DFT results

Compound; Space group; Case; experiment; Theory; Remark; Volume [Å3/atom]
hexagonal CW; -; uniaxial strain ∥ [11-20]: -1.5%; unstrained CW (P-6m2): volume 10.32 Å³/atom (diffraction); HSE12s; -; 10.1
WTi2O6; P-31m; -; -; SCAN; -; 10.5
Al2GaInN4; C2/m, monoclinic; uniaxial strain ∥ [001]: -0.75%; -; DFT (r2SCAN); -; 9.6
Al4AuNiSr2; Amm2, orthorhombic; (001)-plane biaxial strain: -3%; -; DFT-PBEsol; -; 20.7
C5H13Cl3N2Zn; P2_1, monoclinic; -; volume 11.21 Å³/atom (293 K, diffraction); PET-MAD-S 1.6+D3(BJ) (machine-learned potential); -; 10.8
CCa2Fe2Pb2; C2/m, monoclinic; (001)-plane biaxial strain: -4.5%; -; PET-OMAD-S (machine-learned potential); -; 19.0
HgPb3STe3; R3m, rhombohedral; -; -; DFT (LDA); -; 29.0
BaYSe2Cl; P4/mmm; -; -; hybrid DFT (HSE06); -; 31.3
HfO4Pt; C2/m, monoclinic; -; -; r2SCAN+D3(BJ); -; 12.0
ordered C3Ge1.5Si2.5; R3m, rhombohedral; -; -; DFT (r2SCAN); -; 13.0
Al2Cu; I4/mmm, tetragonal; -; Al2Cu (I4/mcm): volume 14.96 Å³/atom (diffraction); r2SCAN-L; -; 14.2
HfPdSb; P-62m, hexagonal; -; -; AM05; -; 19.2
LaAu2ZnGe; P4/nmm; -; -; MACE-MPA-0 (machine-learned potential); -; 21.4
V3MnIr4; Cmmm; -; -; DFT (r2SCAN); doubtful; 13.8
Al4GeSb2Se; I-42m, tetragonal; -; -; DFT (r2SCAN); -; 26.6
Co5IrNi; Cmmm, orthorhombic; (100)-plane biaxial strain: +1%; -; DFT-PBEsol; -; 11.1
FrK2Cu3Sb2; R-3m; -; -; PET-MAD-S 1.6 (machine-learned potential); -; 30.8
AgAlSe4Zr; I-4, tetragonal; -; -; DFT (r2SCAN); -; 28.3
Al2Au6Cu; C2/m, monoclinic; -; -; DFT-PBEsol; -; 15.9
Pd3V2; I4/mmm, tetragonal; -; -; DFT-PBEsol; -; 13.8
MgZnS2; Pm; -; -; DFT-PBEsol; -; 20.8
CoPt2Ni5; I4/mmm; +0.75% uniaxial strain along [001]; -; DFT (r2SCAN); -; 12.0
MoPtSi3Ti; Amm2, orthorhombic; uniaxial strain ∥ [001]: +1.2%; -; DFT-PBEsol; -; 14.4
Cd4HgS4Te; Imm2, orthorhombic; -; -; DFT-PBEsol; -; 26.7